With vdW-DF2, we obtain for Ba3GeN (Pm-3m, No. 221) a Hill-averaged Poisson ratio of 0.308, a longitudinal sound speed in the polycrystalline material of 3.274 km/s, an aggregate shear-wave velocity V_S of 1.725 km/s and a Θ_D (elastic) of 175.4 K. Calculations on LaAl2Si2 (P-3m1, No. 164) with HSE06 yield a V/N of 21.6 Å³/atom. With r2SCAN-L, we obtain for BaVF6 (R-3m) a V/N of 14.0 Å³/atom. With optB88-vdW, we obtain for NiAu2Zn (Fm-3m, No. 225) a formation enthalpy of -0.11 eV atom⁻¹. Calculations on Sr2Au2ZnSi5 (Amm2, No. 38) (uniaxial [100] strain of -1%) with MACE-MPA-0 (machine-learned potential) yield an elastic strain energy of 0.348 meV/atom and a uniaxial stress σ (positive in tension) of -0.554 GPa. With r2SCAN, we obtain for AgCuTl2S4 (I-42m) (+2.4% biaxial strain in the (001) plane) a strain perpendicular to the (001) plane of -3.731 %. With BLYP+U+D3(BJ), we obtain for CuAg2C3N3Se2S (Cm, No. 8) (remark: doubtful: it includes the strain energy of another functional's geometry) an energy relative to the composition-weighted average of CuAg2C3N3S3 and CuAg2C3N3Se3 in their Cm forms of 0.561 meV/atom. Calculations on YAl2 (P6/mmm, No. 191) with PBEsol yield a V/N of 20.5 Å³/atom. Calculations on SmGaSe2 (Pm, No. 6) with HSE06 yield a calculated energy band gap of 0.00 eV. With TM, we obtain for Pt3Ag (P-6m2, No. 187) a calculated energy band gap of 0.00 eV. With rVV10, we obtain for NbReS3Se (P3m1, No. 156) a V/N of 19.6 Å³/atom. With r2SCAN, we obtain for ordered Hg0.4Mg0.6S (R3m, No. 160) (remark: without LO-TO splitting) an ω_max(Γ) of 390 cm-1. With PBEsol, we obtain for Zn2CoNi (C2/m, No. 12) a B_0 of 164 GPa. With r2SCAN, we obtain for La2NiO2 (I4/mmm, No. 139) (remark: doubtful: the cell's symmetry or starting geometry may have kept it from a lower structure) an electronic DOS in a window of about ±0.2 eV centered on the Fermi energy of 0.334 states/eV per atom, a spin polarization near the Fermi level of -4.79 % and a largest on-site spin moment of 0.892 Bohr magnetons. With r2SCAN, we obtain for Cs2Rb4OTe2 (C2/m, No. 12) (remark: doubtful: two programs disagree under PBEsol) a mean shortest distance from Cs to any other atom of 2.786 angstrom. With r2SCAN, we obtain for In3Al4Sb7 (R3m, No. 160) (remark: without LO-TO splitting) an ω_max(Γ) of 324 cm-1. With HSE06, we obtain for HgAl2Se2 (R-3m, No. 166) a density ρ of 4.589 g/cm³, a mean nearest-neighbour distance of 2.709 angstrom, a unit cell dimension a of 3.752 angstrom, a c lattice constant of 36.73 angstrom and a mean distance d_avg of the 4 nearest atoms from the Al site of 2.478 angstrom. Calculations on ZnS (P6_3mc, No. 186) (under biaxial strain of +1% in the (0001) plane) with PBEsol yield an elastic strain energy of 1.883 meV/atom and an avg. in-plane stress (+ = tension) of 1.553 GPa. With r2SCAN+SOC, we obtain for ZnAu2Al (P4/mmm) (on the lattice of MgAu2Al) an electronic DOS in a window of about ±0.2 eV centered on the Fermi energy of 0.229 states/eV per atom and a mean Fermi velocity ⟨v_F⟩ of 12.82 10⁵ m/s. Calculations on Sc2PC (R-3m, No. 166) (fixed Sc2PO cell) with PBEsol yield an in-plane ρλ product of 9.303 10⁻¹⁶ Ω m² and a ρλ along the c-axis of 11.83 10⁻¹⁶ Ω m². Calculations on ordered Sr0.8Ba0.2S (I4/mmm, No. 139) with PBEsol yield a formation enthalpy of -2.18 eV atom⁻¹. Calculations on BaAuGe (P-6m2, No. 187) with M06-SX yield an electronic DOS in a window of about ±0.2 eV centered on the Fermi energy of 0.520 states/eV per atom and a mean Fermi velocity ⟨v_F⟩ of 6.247 10⁵ m/s. Calculations on MnSn2 (P4/mmm) with LDA (remark: not the ground state) yield a V/N of 21.1 Å³/atom. Experiment gives MnSn2 (I4/mcm) a volume of 20.13 Å³/atom (diffraction). With HSE06, we obtain for Cs2MoO2S2 (C2/c, No. 15) (under biaxial strain of -2.4% in the (001) plane) a calculated minimum direct energy gap of 3.301 eV. Calculations on Cd3PbTe4 (Pmm2, No. 25) with LDA yield a hole conductivity effective mass (directional harmonic mean) of 0.685 m_e. With PBEsol, we obtain for YTiN2 (R-3m, No. 166) a calculated energy band gap of 0.00 eV. With WC, we obtain for ordered Cd0.2Zn0.8S0.6Te0.4 (R3m, No. 160) (at p = 4 GPa) a calculated minimum direct energy gap of 0.430 eV. Calculations on Pb2SnZnSe4 (Pm, No. 6) with HSE06 yield a calculated minimum direct energy gap of 2.017 eV. With LDA, we obtain for ordered LaP0.25As0.25Sb0.5 (P2/m, No. 10) an electronic DOS in a window of about ±0.2 eV centered on the Fermi energy of 0.157 states/eV per atom. Calculations on Y2Co2Te (P-6m2, No. 187) with MN15-L yield a calculated energy band gap of 0.00 eV. With MACE-MPA-0 (machine-learned potential), we obtain for YScAu2Ge2 (P3m1, No. 156) a V/N of 20.1 Å³/atom. Calculations on Na4GaI3Cl2 (Cm) with r2SCAN yield a one-third of the trace of the high-frequency dielectric tensor of 3.420 and a static refractive index n(0) averaged over directions of 1.849.